Compound, Symmetry, Case, measured, Method, Volume [Å³/atom]
BaSmPt4, F-43m, -, -, MACE-MPA-0 (machine-learned potential), 20.7
TiAg, Pm-3m, -, TiAg (P4/mmm): volume 17.17 Å³/atom (diffraction), LDA, 16.4
Pb2MgZnSe4, Pm, -, -, PET-OMat-S (machine-learned potential), 31.8
SbAs3Se6, P21/m, +1.6% uniaxial strain along [100], -, rev-vdW-DF2, 25.4
HfTi3SiC2, Cmcm, -, -, PBEsol, 13.1
Ca4Au4AlCd, Pmmm, -, -, r2SCAN, 23.9
spinel CoFe2O4, Fd-3m, -, -, r2SCAN, 10.7
TiCoPtAl, I-4m2, -, -, SevenNet-0 (machine-learned potential), 13.8
HfZrSi2O8, Cm, -, -, SevenNet-0 (machine-learned potential), 12.4
FeSnAl, I4mm, -, -, r2SCAN, 15.4
Ni2Se3, R-3, -1% biaxial strain in the (0001) plane, -, PBEsol, 16.4
TiSeS, P-4m2, -, -, SevenNet-l3i5 (machine-learned potential), 21.2